Task: estimate the DFT (LDA) result for AuRbF4 (space group P4/mmm) (external pressure of 10 GPa).
Answer: atomic volume 16.4 A^3/atom
In the lab, AuRbF4 (I4/mcm) at ambient pressure shows a volume of 18.86 Å³/atom (diffraction).

Task: estimate the AM05 result for tetragonal SnSrO3.
Answer: atomic volume 13.5 A^3/atom
When SnSrO3 (Pnma) is measured, the volume is 13.13 Å³/atom (diffraction).

Q: What does PET-OMat-S (machine-learned potential) give for GaAgS2 (space group P3m1)?
A: The atomic volume is 19.5 A^3/atom.
As measured, GaAgS2 (I-42d) has a volume of 21.15 Å³/atom (diffraction).

Task: estimate the WC result for Sc2HfIn (space group P4/mmm).
Answer: atomic volume 22.1 A^3/atom